ZrSiSe (P4/nmm): theory against experiment

Volume: calculated: PET-OMAD-S (machine-learned potential) 17.95 Å³/atom; PET-MAD-S 1.6+D3(BJ) (machine-learned potential) 18.35 Å³/atom; PBE+D3(BJ) 17.96 Å³/atom; MACE-MPA-0+D3(BJ) (machine-learned potential) 17.81 Å³/atom; PET-MAD-S 1.6 (machine-learned potential) 18.77 Å³/atom; SCAN+rVV10 18.74 Å³/atom; DFT (LDA) 17.6 Å³/atom; DFT-PBEsol 17.98 Å³/atom; r²SCAN+rVV10 18.55 Å³/atom; PET-OMAD-S+D3(BJ) (machine-learned potential) 17.26 Å³/atom; DFT-r2SCAN 18.79 Å³/atom; MACE-MPA-0 (machine-learned potential) 18.57 Å³/atom; DFT-PBE 18.83 Å³/atom; rev-vdW-DF2 18.46 Å³/atom | lab: 18.30 Å³/atom (diffraction)
Lattice constant a: calculated: PBE+D3(BJ) 3.59 Å; DFT-r2SCAN 3.577 Å; DFT-PBE 3.611 Å; DFT-PBEsol 3.595 Å | lab: 3.63 Å (PbFCl type, X-ray diffraction); 3.623 Å (tetragonal); 3.624 Å (diffraction)
Density: calculated: r²SCAN+rVV10 5.92 g/cm³; DFT-r2SCAN 5.84 g/cm³; DFT (LDA) 6.22 g/cm³; PBE+D3(BJ) 6.11 g/cm³; rev-vdW-DF2 5.93 g/cm³; DFT-PBE 5.81 g/cm³; DFT-PBEsol 6.1 g/cm³ | lab: 5.98 g/cm³ (tetragonal, X-ray density)
Bulk modulus: calculated: PET-MAD-S 1.6+D3(BJ) (machine-learned potential) 93.01 GPa; PET-MAD-S 1.6 (machine-learned potential) 92.47 GPa; DFT-PBE 77.88 GPa; PET-OMAD-S (machine-learned potential) 108.6 GPa; r²SCAN+rVV10 107 GPa; DFT-PBEsol 118 GPa; DFT (LDA) 129.5 GPa; PBE+D3(BJ) 120 GPa; DFT-r2SCAN 80 GPa; MACE-MPA-0+D3(BJ) (machine-learned potential) 129.8 GPa; MACE-MPA-0 (machine-learned potential) 95.1 GPa | lab: 80 GPa (tetragonal P4/nmm, 298 K, Birch-Murnaghan fit, B0' = 16, high-pressure synchrotron XRD)
Lattice constant c: calculated: DFT-PBEsol 8.345 Å; DFT-PBE 8.667 Å; PBE+D3(BJ) 8.361 Å; DFT-r2SCAN 8.471 Å | lab: 8.365 Å (tetragonal); 8.36 Å (tetragonal)